{"formula": "Ta4Mo3Ir", "sg": "Pmmm, no. 47", "case": "under biaxial strain of +1.6% in the (001) plane", "xc": "OFR2", "average DOS within approximately ±0.2 eV of the Fermi level [states/eV per atom]": 0.565, "E_strain [meV atom⁻¹]": 9.229, "direction-averaged in-plane stress σip (positive for tension) [GPa]": 5.641}
{"formula": "C6H8O4", "sg": "P1, no. 1", "xc": "LDA", "remark": "doubtful", "electron effective mass m* [m_e]": 2.66}
{"formula": "LaIrNbO6", "sg": "P-31c, no. 163", "xc": "HSE06", "net spin moment [μB/atom]": 0.11}
{"formula": "BaSr3O4", "sg": "Pm-3m, no. 221", "xc": "LC-ωPBE", "computed lowest direct band-gap energy E_dir [eV]": 9.265}
{"formula": "ZnNiN", "sg": "P4/mmm, no. 123", "xc": "PBEsol", "mass density [g/cc]": 7.061, "average nearest-neighbour interatomic distance [Å]": 1.905, "lattice parameter along the a axis [Å]": 3.008, "unit cell dimension c [Å]": 3.588, "mean bond length between the Zn site and its 4 nearest neighbours [Å]": 2.127}
{"formula": "tetragonal SrSnO3", "sg": "I4/mcm", "case": "+3% biaxial strain in the (001) plane", "xc": "r2SCAN", "E_strain [meV atom⁻¹]": 19.71, "direction-averaged in-plane stress σip (positive for tension) [GPa]": 7.890}
{"formula": "AcCd2BiO6", "sg": "R3", "case": "-3.6% biaxial strain in the (0001) plane", "xc": "HSEsol", "computed lowest direct band-gap energy E_dir [eV]": 2.350}
{"formula": "cubic CsPbBr3", "sg": "Pm-3m, no. 221", "xc": "PET-MAD-S 1.6 (machine-learned potential)", "B0 [GPa]": 20, "experiment": "CsPbBr3 (Pnma): bulk modulus = 15.5 GPa"}
{"formula": "CoCu2Al4", "sg": "Cmmm, no. 65", "xc": "PBEsol", "average DOS within approximately ±0.2 eV of the Fermi level [states/eV per atom]": 0.289}
{"formula": "ReFe2Si3", "sg": "Cmmm", "case": "on the lattice of MnFe2Si3", "xc": "r2SCAN", "computed band gap [eV]": 0.00}
{"formula": "LiNbO2", "sg": "P63/mmc, no. 194", "case": "uniaxial [11-20] strain of -1.2%", "xc": "TASK", "harmonic average of the effective mass of holes over crystal directions [m_e]": 0.655}
{"formula": "V3Nb2", "sg": "R-3m, no. 166", "xc": "SevenNet-l3i5 (machine-learned potential)", "G_VRH [GPa]": 18.75, "isotropic Young's modulus in the Voigt–Reuss–Hill (VRH) scheme [GPa]": 54.25, "c11 [GPa]": 199.1, "c12 [GPa]": 156.3, "c13 [GPa]": 150.5, "c33 [GPa]": 223.2}
{"formula": "LiSc2OsO6", "sg": "P21/c", "xc": "MACE-MPA-0 (machine-learned potential)", "volume [Å³ per atom]": 10.7}
{"formula": "elpasolite K2LiAlH6", "xc": "LAK", "volume [Å³ per atom]": 11.8}
{"formula": "Na2CO3", "sg": "P63/mmc, no. 194", "case": "under biaxial strain of -1% in the (0001) plane", "xc": "GW (G0W0@PBE)", "computed band gap [eV]": 5.94}
{"formula": "Sc4ZrCd5", "sg": "P4/mmm, no. 123", "xc": "PET-OMAD-S (machine-learned potential)", "G_VRH [GPa]": 28.54, "isotropic Young's modulus in the Voigt–Reuss–Hill (VRH) scheme [GPa]": 75.93, "c11 [GPa]": 87.51, "c12 [GPa]": 66.70, "c13 [GPa]": 69.11, "c33 [GPa]": 87.19}
{"formula": "CrIn", "sg": "P4/nmm", "xc": "r2SCAN", "remark": "not the ground state; doubtful", "computed band gap [eV]": 0.00}
{"formula": "Co3Ge2Se2", "sg": "R-3m", "xc": "PBEsol", "volume [Å³ per atom]": 14.3}
{"formula": "K2SnSeTe", "sg": "P21/m", "xc": "PBEsol", "remark": "doubtful", "lowest photon energy hν with α ≥ 10 μm⁻¹ [eV]": 1.498, "R(589 nm) [%]": 23.17}
{"formula": "Zn3FeS4", "sg": "I-42m, no. 121", "xc": "r2SCAN", "volume [Å³ per atom]": 19.6}
{"formula": "CsMg2Cd2As3", "sg": "P-4m2", "xc": "DD-RSH-CAM", "computed band gap [eV]": 1.44}
{"formula": "InGaO3 II", "case": "+0.75% [1-100]/[0001] shear strain", "xc": "PBEsol", "E_strain [meV atom⁻¹]": 0.188, "σ_shear [GPa]": 0.693}
{"formula": "montroydite (HgO)", "case": "under biaxial strain of -0.8% in the (010) plane", "xc": "ωB97X", "computed band gap [eV]": 7.40, "experiment": "unstrained HgO (montroydite, Pnma): band gap = 1.9 eV"}
{"formula": "Ba2Zn2Sn", "sg": "C2/c", "xc": "PBEsol", "remark": "without LO-TO splitting", "highest phonon wavenumber at q = 0 (without LO–TO splitting) [cm^-1]": 135}
{"formula": "MgCdRh8Zn4Sn2", "sg": "I4/mmm, no. 139", "xc": "SevenNet-l3i5 (machine-learned potential)", "volume [Å³ per atom]": 15.2}
{"formula": "1T-Nb2CS2", "xc": "r2SCAN+D3(BJ)", "computed band gap [eV]": 0.00, "experiment": "Nb2CS2 (MXene): band gap = 0 eV (a metal, no gap)"}
{"formula": "BaCe4Y4", "sg": "I4/mmm, no. 139", "xc": "PBEsol", "c33 [GPa]": 48.74, "c44 [GPa]": 35.03, "Poisson's ratio from the Hill-averaged bulk and shear moduli": 0.244, "vL (polycrystal) [km/s]": 3.095, "transverse sound velocity vt of the polycrystalline aggregate [km/s]": 1.800, "θD^el [K]": 191.1}
{"formula": "Ag8Li", "sg": "P-3m1, no. 164", "case": "uniaxial [0001] strain of -2.25%", "xc": "CHGNet 0.3.0 (machine-learned potential)", "volume [Å³ per atom]": 17.5}
{"formula": "Ti3MoPd2", "sg": "P-3m1, no. 164", "case": "under 8 GPa", "xc": "EAM (force field)", "volume [Å³ per atom]": 16.1}
{"formula": "InAl7As7P", "sg": "Cm, no. 8", "case": "under biaxial strain of +3% in the (100) plane", "xc": "SevenNet-0 (machine-learned potential)", "volume [Å³ per atom]": 24.7}
{"formula": "TiS2", "sg": "R-3m, no. 166", "case": "under 2 GPa", "xc": "LDA", "volume [Å³ per atom]": 18.3, "experiment": "TiS2 (C2/m) at ambient pressure: volume = 39.12 Å³/atom (diffraction)"}
{"formula": "Lu2ScAlO6", "sg": "C2/m, no. 12", "xc": "HSE06", "volume [Å³ per atom]": 11.1}